First-principles data

Compound, Symmetry, System, measured, Method, Remark, Calculated bandgap energy [eV]
Cd2SnGeP4, P1, -, -, HSEsol, -, 0.19
Al2Se3, Pna21, -0.8% [100] uniaxial strain, "unstrained Al2Se3 (defect wurtzite, P63mc): band gap 3.1 eV (300 K)", HSE, -, 1.91
L12 TiAl3, Pm-3m, -2% uniaxial strain along [110], "unstrained TiAl3 (phase not stated): band gap 0 eV (metallic, no gap)", revTPSS, -, 0.00
Ru3Mo4, I4/mmm, -, -, HSE, -, 0.00
Tl2CrFCl3, Immm, -, -, GGA-PBEsol, doubtful: it relaxed to a cell whose proportions differ from the given one's by over 8%, 0.00
In2Sb2B3N7, Imm2, -, -, GGA-PBEsol, -, 0.00
BaAu2HfSe4, I222, -, -, optB86b-vdW, -, 1.28
Yb3Ag2HgGe3, Imm2, -, -, HSE12s, -, 0.00
TaNiPt, C2/m, external pressure of 6 GPa, -, BLYP, -, 0.00
rock-salt CaO, Fm-3m, "+2.4% uniaxial strain along [110], other dimensions held", unstrained CaO (Fm-3m): band gap 7.0 eV, PBE0, -, 5.98
stannite Cu2CdSnS4, I-42m, -, "band gap 1.29 eV (stannite, direct)", SCAN, -, 0.30
Ca2CdPSb, Cmc21, -0.5% [100] uniaxial strain, -, HSE, -, 1.39
ZnGaNO, Pca21, -, -, mBJ, -, 2.76
Zr2TiS6, P-31c, -, -, optB88-vdW, -, 0.50
Sc3Pd2Ag, P4/mmm, -, -, PBEsol+DMFT, -, 0.00
C8H8Br4, P21/c, "+2.25% biaxial strain parallel to (001), zero out-of-plane strain", -, TPSSh, -, 4.34